{"formula": "trigonal ZrSi3Ge4", "sg": "P3m1", "xc": "PET-OMAD-S (machine-learned potential)", "minimum optical phonon frequency ω_min at the Γ point (imaginary modes negative) [1/cm]": -37.28}
{"formula": "LiNbO3-type ZnGeO3", "case": "+1% (0001) biaxial strain", "xc": "rigid-ion Morse (force field)", "elastic strain energy [meV per atom]": 2.750, "direction-averaged in-plane stress σip (positive for tension) [GPa]": 4.602}
{"formula": "hexagonal Mo3Sn", "sg": "P63/mmc", "xc": "PBEsol", "density [g/cc]": 10.21, "average nearest-neighbor distance [Å]": 2.722, "unit cell dimension a [Å]": 5.721, "length of lattice vector c [Å]": 4.666, "mean Mo-site bond distance (CN = 12) [Å]": 2.850}
{"formula": "monoclinic TiSiO4", "sg": "P2", "xc": "rigid-ion Morse (force field)", "minimum optical phonon frequency ω_min at the Γ point (imaginary modes negative) [1/cm]": -63.75}
{"formula": "hexagonal AlVN2H", "sg": "P-6m2", "case": "+2% (0001) biaxial strain", "xc": "SCAN", "near-Fermi-level density of states (DOS, window half-width ≈ 0.2 eV) [states/eV per atom]": 0.122, "spin polarization near EF [%]": 28.24, "largest atomic spin magnetic moment [μ_B]": 0.959}
{"formula": "monoclinic ordered Sn0.4Ge0.6S0.2Se0.8", "sg": "Cm", "case": "+0.5% (001) biaxial strain", "xc": "PBEsol", "cell volume per atom [Å^3/atom]": 23}
{"formula": "cubic BaH2", "sg": "Fm-3m", "xc": "r²SCAN", "ΔHf [eV atom⁻¹]": -0.6, "measured": "BaH2 (Pnma): formation enthalpy = -178.7 kJ/mol, or -0.6174 eV/atom (298 K, standard enthalpy quoted from the National Bureau of Standards tables)"}
{"formula": "TiSSe", "sg": "Imm2", "xc": "PBE", "remark": "doubtful: it includes the strain energy of another functional's geometry", "ΔHf [eV atom⁻¹]": -1.1}
{"formula": "LaNiGa2", "sg": "Cmmm", "case": "+1.2% uniaxial strain along [010]", "xc": "r²SCAN", "near-Fermi-level density of states (DOS, window half-width ≈ 0.2 eV) [states/eV per atom]": 0.635}
{"formula": "orthorhombic CoAgGa2", "sg": "Amm2", "xc": "PBE", "near-Fermi-level density of states (DOS, window half-width ≈ 0.2 eV) [states/eV per atom]": 0.485, "⟨vF⟩ [10⁵ m/s]": 5.439}
{"formula": "monoclinic VNbO4", "sg": "P21", "case": "ε_[100] = +1%, uniaxial", "xc": "SevenNet-0 (machine-learned potential)", "elastic strain energy [meV per atom]": 0.008, "stress along the uniaxial loading direction (positive for tension) [GPa]": 0.144}
{"formula": "triclinic V2Fe7Pb4O17", "sg": "P1", "xc": "r²SCAN", "largest atomic spin magnetic moment [μ_B]": 4.090}
{"formula": "TlGaBi2", "sg": "P3m1", "case": "on the lattice of InGaBi2", "xc": "PBEsol", "remark": "doubtful", "⟨vF⟩ [10⁵ m/s]": 3.374}
{"formula": "rhombohedral ordered Si0.5Ge0.5", "sg": "R-3m", "xc": "r²SCAN", "cell volume per atom [Å^3/atom]": 21}
{"formula": "tetragonal AlBN2", "sg": "P-4m2", "case": "+2% (110) biaxial strain", "xc": "WC", "theoretical energy gap [eV]": 3.0}
{"formula": "monoclinic Cs2PbSe3", "sg": "C2/m", "case": "pressure: 6 GPa", "xc": "PBEsol", "density [g/cc]": 6.459, "average nearest-neighbor distance [Å]": 2.803, "shortest bond length from Pb to its first coordination sphere [Å]": 2.551, "largest Pb–ligand distance in the first coordination shell [Å]": 2.682, "ΔV/V [%]": -24.28}
{"formula": "NiAs-type IrSn", "sg": "P63/mmc", "case": "ε_[1-100] = +3%, uniaxial", "xc": "PET-OMat-S (machine-learned potential)", "elastic strain energy [meV per atom]": 5.028, "stress along the uniaxial loading direction (positive for tension) [GPa]": 2.729}
{"formula": "CsRbSnI6", "sg": "I-4m2", "xc": "PBE", "theoretical energy gap [eV]": 0.0}
{"formula": "orthorhombic Li7Sn2", "sg": "Cmmm", "xc": "PBEsol", "near-Fermi-level density of states (DOS, window half-width ≈ 0.4 eV) [states/eV per atom]": 0.169}
{"formula": "monoclinic PbHfTa2Se8", "sg": "Cm", "xc": "PBE", "remark": "doubtful", "reciprocal of the direction-averaged inverse hole effective mass [m0]": 1.792}
{"formula": "In2SeS", "case": "sheet, -1.2% biaxial strain in its plane", "xc": "PBE", "remark": "doubtful", "ionization potential (IP) [eV]": 6.5}
{"formula": "orthorhombic Nd2CoO4", "sg": "Fmmm", "xc": "HSE06", "remark": "not the ground state", "largest atomic spin magnetic moment [μ_B]": 2.880}
{"formula": "orthorhombic Ti2CN", "sg": "Pmmn", "case": "+1.6% uniaxial deformation along [100], cell otherwise fixed", "xc": "PBEsol", "average nearest-neighbor distance [Å]": 2.121, "shortest bond length from N to its first coordination sphere [Å]": 2.123, "largest N–ligand distance in the first coordination shell [Å]": 2.158}
{"formula": "bcc Au", "xc": "PBE", "density [g/cc]": 18.20, "average nearest-neighbor distance [Å]": 2.858, "unit cell dimension a [Å]": 3.300, "mean Au-site bond distance (CN = 8) [Å]": 2.858, "measured": "Au (fc cubic, Fm-3m): density = 19.3 g/cm³ (293 K)"}
{"formula": "trigonal PbCdTe2", "sg": "P3m1", "xc": "LDA", "ΔHf [eV atom⁻¹]": -0.2}
{"formula": "rhombohedral ordered LiTa0.5Nb0.5O3", "sg": "R3", "case": "ε_[0001] = +2.4%, uniaxial", "xc": "PBEsol", "cell volume per atom [Å^3/atom]": 11}
{"formula": "tetragonal Sr2TiMoO6", "sg": "I4/m", "xc": "LDA", "remark": "doubtful: it includes the strain energy of another functional's geometry", "ΔHf [eV atom⁻¹]": -3.2}
{"formula": "tetragonal LiPbTiH6", "sg": "I-4m2", "xc": "PBE", "largest atomic spin magnetic moment [μ_B]": 0.276}
{"formula": "cubic Cs", "sg": "Im-3m", "xc": "PBE", "near-Fermi-level density of states (DOS, window half-width ≈ 0.2 eV) [states/eV per atom]": 1.270, "⟨vF⟩ [10⁵ m/s]": 5.502}
{"formula": "trigonal ordered Mg0.5Zn0.5O", "sg": "P3m1", "case": "ε_[0001] = -2%, uniaxial", "xc": "SevenNet-l3i5 (machine-learned potential)", "cell volume per atom [Å^3/atom]": 12}
{"formula": "monoclinic HfNbO4", "sg": "Pc", "xc": "MACE-MPA-0 (machine-learned potential)", "cell volume per atom [Å^3/atom]": 11}
{"formula": "tetragonal SrRu2TiO6", "sg": "P4/mmm", "xc": "r²SCAN", "density [g/cc]": 6.193, "average nearest-neighbor distance [Å]": 2.074, "unit cell dimension a [Å]": 3.877, "length of lattice vector c [Å]": 7.736, "mean Ru-site bond distance (CN = 6) [Å]": 1.952}